DFT results

HSE06+D3 run on EuBiW2O9 (Pnma) finished: calculated lowest direct bandgap = 2.92 eV
HSE06 hybrid DFT run on γ′-trinickel aluminide (#221) finished: C33 = 242 GPa, C44 = 140 GPa, C66 = 140 GPa [experiment: C44 = 125.8 GPa (cubic, single crystal)]
optB86b-vdW run on tetragonal BaC2 (I4/mmm) finished: a = 4.333 angstrom, c-axis length = 7.204 angstrom [experiment: a = 4.4, c = 7.06 Å (C11 type)]
BLYP run on YLF (LiYF₄) (#88) finished: isotropic shear modulus = 33.1 GPa, E_iso = 86.7 GPa, effective isotropic Poisson ratio = 0.308, C11 = 114 GPa, C12 = 47.0 GPa, C13 = 54.4 GPa [experiment: shear modulus = 32 GPa, Young's modulus = 75 GPa, Poisson's ratio = 0.31 (Voigt average of ultrasonic elastic constants), C11 = 121 GPa (tetragonal, single crystal, 298 K), C12 = 60.9 GPa (tetragonal, single crystal, 298 K), C13 = 52.6 GPa (ultrasonic)]